First-principles data

Task: estimate the PBEsol result for NbZr2TiO8 [I-4] (remark: doubtful).
Answer: density of states within about 0.4 eV of the Fermi level 0.376 states/eV per atom

Q: What does PBEsol give for Ti3Ta3Al2C4 [P3m1] (-1% biaxial strain in the (10-10) plane)?
A: The density of states within about 0.4 eV of the Fermi level is 0.298 states/eV per atom, the energy relative to the unstrained cell is 3.328 meV/atom and the mean in-plane stress, positive in tension is -4.447 GPa.

Q: What does LDA give for In6O [R-3m]?
A: The density of states within about 0.4 eV of the Fermi level is 0.406 states/eV per atom.

Task: estimate the r2SCAN result for ZrNbN2 [Imma].
Answer: density of states within about 0.4 eV of the Fermi level 0.385 states/eV per atom

Q: What does PBEsol give for FeCoO2 [P3m1] (+1.5% strain along [0001], no Poisson relaxation)?
A: The density of states within about 0.4 eV of the Fermi level is 0.986 states/eV per atom, the spin polarisation near the Fermi level is -82.89 %, the largest spin moment on one atom is 3.499 μB and the energy relative to the unstrained cell is 1.258 meV/atom.

Task: estimate the PBEsol result for Ti2IrNiSi2 [Pmn2_1].
Answer: density of states within about 0.4 eV of the Fermi level 0.641 states/eV per atom

Task: estimate the LDA result for Ni5Cu3In4 [P3m1] (+2% strain along [0001], no Poisson relaxation).
Answer: density of states within about 0.4 eV of the Fermi level 0.563 states/eV per atom

Task: estimate the r2SCAN result for monoclinic cobalt diantimonide [P2_1/c] (biaxial ε∥ = +3%, (001) plane).
Answer: density of states within about 0.4 eV of the Fermi level 0.227 states/eV per atom

Task: estimate the LDA result for Ti3Ta3Ru4Cu2 [P-3m1] (remark: doubtful: the average over energy may be far from the value at the Fermi level itself, and can even change the other way).
Answer: density of states within about 0.4 eV of the Fermi level 0.622 states/eV per atom

Task: estimate the GFN1-xTB (tight binding) result for NbW3S8 [P-6m2] (+1.2% biaxial strain in the (0001) plane) (remark: doubtful: the average over energy may be far from the value at the Fermi level itself, and can even change the other way).
Answer: density of states within about 0.4 eV of the Fermi level 0.262 states/eV per atom

Task: estimate the PBEsol result for Fe7PtPd6 [P4/mmm].
Answer: density of states within about 0.4 eV of the Fermi level 0.725 states/eV per atom, spin polarisation near the Fermi level -57.65 % and largest spin moment on one atom 2.981 μB

Q: What does PBE give for Mn2Pt2GaBi [R3m] (in the ferromagnetic phase)?
A: The density of states within about 0.4 eV of the Fermi level is 0.602 states/eV per atom, the spin polarisation near the Fermi level is -11.80 % and the largest spin moment on one atom is 3.904 μB.

Q: What does GFN1-xTB (tight binding) give for ZrMo3S8 [Pmm2] (biaxial ε∥ = -2.4%, (010) plane) (remark: doubtful: it relaxed to a cell whose proportions differ from the given one's by over 8%)?
A: The density of states within about 0.4 eV of the Fermi level is 0.308 states/eV per atom, the energy relative to the unstrained cell is 12.12 meV/atom and the mean in-plane stress, positive in tension is -4.508 GPa.

Task: estimate the PBE result for Ca3Cu2O4Cl2 [I4/mmm].
Answer: density of states within about 0.4 eV of the Fermi level 0.147 states/eV per atom

Q: What does PBE give for W5Ge3Si7 [Fmm2] (+1.5% biaxial strain in the (001) plane)?
A: The density of states within about 0.4 eV of the Fermi level is 0.173 states/eV per atom, the energy relative to the unstrained cell is 8.763 meV/atom and the mean in-plane stress, positive in tension is 6.545 GPa.

Q: What does rev-vdW-DF2 give for MoTeO6 [Pmn2_1] (remark: doubtful)?
A: The density of states within about 0.4 eV of the Fermi level is 0.171 states/eV per atom.

Task: estimate the r2SCAN result for AlCu [R-3m].
Answer: density of states within about 0.4 eV of the Fermi level 0.308 states/eV per atom

Task: estimate the PBE result for Ta3VSe8 [P3m1].
Answer: density of states within about 0.4 eV of the Fermi level 0.596 states/eV per atom, spin polarisation near the Fermi level -6.62 % and largest spin moment on one atom 1.174 μB

Task: estimate the WC result for TaWCrC [P3m1].
Answer: density of states within about 0.4 eV of the Fermi level 0.796 states/eV per atom

Q: What does PBEsol give for CoNiSi4 [R-3m] ([1-100] axis strained uniaxially by +0.5%)?
A: The density of states within about 0.4 eV of the Fermi level is 0.203 states/eV per atom, the energy relative to the unstrained cell is 0.198 meV/atom and the uniaxial stress, positive in tension is 1.085 GPa.

Q: What does PBE give for HfZr5N6 [Pmmm] ([010]–[100] shear strain: +5.4%)?
A: The density of states within about 0.4 eV of the Fermi level is 0.304 states/eV per atom.

Task: estimate the rev-vdW-DF2 result for TaW2MoSe8 [Pmm2].
Answer: density of states within about 0.4 eV of the Fermi level 0.347 states/eV per atom

Q: What does PBEsol give for Cd3S2Te [C2/m]?
A: The density of states within about 0.4 eV of the Fermi level is 0.151 states/eV per atom.

Task: estimate the rev-vdW-DF2 result for NbSn3Se8 [P-6m2].
Answer: density of states within about 0.4 eV of the Fermi level 0.502 states/eV per atom

Q: What does PBEsol give for SrLi9Co2 [P6/mmm] (remark: doubtful)?
A: The density of states within about 0.4 eV of the Fermi level is 0.803 states/eV per atom.

Task: estimate the PBE+SOC result for Hf3Ni2Si3 [Cmcm] ((001) plane strained biaxially by +1.5%, remaining dimensions unchanged).
Answer: density of states within about 0.4 eV of the Fermi level 0.483 states/eV per atom

Q: What does optB86b-vdW give for ordered Zr0.25Ti0.75Si2 [Amm2]?
A: The density of states within about 0.4 eV of the Fermi level is 0.294 states/eV per atom.

Task: estimate the PBE result for CuMnSb [I-4m2].
Answer: density of states within about 0.4 eV of the Fermi level 0.391 states/eV per atom and largest spin moment on one atom 3.737 μB
Experiment gives CuMnSb (cubic half-Heusler, F-43m) an ordered moment of 3.9 μB (for Mn).

Task: estimate the optB88-vdW result for Ir11Ni [P-6m2] (under 4 GPa).
Answer: density of states within about 0.4 eV of the Fermi level 1.282 states/eV per atom

Q: What does PBE give for Hf5ZrN6 [C2/m]?
A: The density of states within about 0.4 eV of the Fermi level is 0.301 states/eV per atom.

Task: estimate the PBE result for TaNbO4 [P21/c].
Answer: density of states within about 0.4 eV of the Fermi level 0.453 states/eV per atom

Task: estimate the PBE result for Ta3SnS6 [P6_3/mcm] (biaxial ε∥ = -3%, (0001) plane).
Answer: density of states within about 0.4 eV of the Fermi level 0.282 states/eV per atom, energy relative to the unstrained cell 25.68 meV/atom and mean in-plane stress, positive in tension -6.522 GPa